Computed values

With GGA-PBEsol, we obtain for the (112̄0) surface of wurtzite InSb (slab thickness = 7.0 Å) an IP of 4.96 eV. In the lab, InSb (F-43m) shows an ionisation energy of 4.8 eV (sum of gap and electron affinity).
With GGA-PBE, we obtain for the (112̄0) surface of ordered Ga₀.₅Al₀.₅N [No. 156] (slab thickness = 9.4 Å) an IP of 5.82 eV.
With r²SCAN, we obtain for the (110) surface of AlN [F-43m] (18.6 Å film) an IP of 5.89 eV. As measured, AlN (P63mc) has an ionisation energy of 9.5 eV (air-exposed epitaxial film, unchanged after sputter and anneal, synchrotron ARUPS).
Calculations on the (112̄0) surface of ordered Sn₀.₂Ge₀.₈Se₀.₂Te₀.₈ [No. 160] (slab thickness = 6.3 Å) with r²SCAN yield an IP of 5.09 eV.
Calculations on the (010) surface of In3PSb2 [Imm2] (13.4 Å film) with HSE03 yield an IP of 4.82 eV.
Calculations on the (010) surface of lithium silver chloride (Li₂AgCl₃) [No. 71] (slab thickness = 5.2 Å) with GGA-PBE yield an IP of 5.78 eV.
With DFT-LDA, we obtain for a freestanding sheet of Sb₂Se₃ [No. 62] (thickness of 2 layers) an IP of 5.20 eV. In experiments on Sb2Se3 (orthorhombic, Pbnm setting, Pnma), the ionisation energy is 5.13 eV ((100) face, XPS valence band edge and secondary electron cut-off).
Calculations on the (110) surface of potassium fluoride (KF) [No. 225] (slab thickness = 11.3 Å) with PBE+D3(BJ) yield an IP of 5.60 eV. In the lab, KF (Fm-3m) shows an ionisation energy of 10.44 eV (photoelectric threshold).
Calculations on the (001) surface of rock-salt AgCl [No. 225] (slab thickness = 13.6 Å) with WC yield an IP of 5.32 eV. When AgCl (Fm-3m) is measured, the ionisation energy is 7.55 eV (UPS).
With HSE06@PBE, we obtain for the (010) surface of ordered Al₀.₅Ga₀.₅P₀.₅As₀.₅ [No. 26] (slab thickness = 13.6 Å) an IP of 5.55 eV.
With PBE+D3(BJ), we obtain for a sheet of InAlTe3 [Cm] (1 layer) an IP of 4.93 eV.
Calculations on the (001) surface of HfTiO4 [P-421m] (18.5 Å film) with revPBE yield an IP of 4.85 eV.
Calculations on a freestanding sheet of ordered BiOCl₀.₇₅Br₀.₂₅ [No. 38] (1L nanosheet) with r2SCAN+D4 yield an IP of 7.69 eV.
Calculations on the (010) surface of ordered Na₀.₅Li₀.₅AlO₂ [No. 12] (slab thickness = 7.1 Å) with r²SCAN yield an IP of 5.52 eV.
With PBEsol+D3(BJ), we obtain for a sheet of LiBiCl4 [C2/m] (3 layers) an IP of 7.42 eV.
With PBE+D3, we obtain for the (112̄0) surface of lithium copper chloride (LiCuCl₂) [No. 156] (slab thickness = 3.9 Å) an IP of 5.13 eV.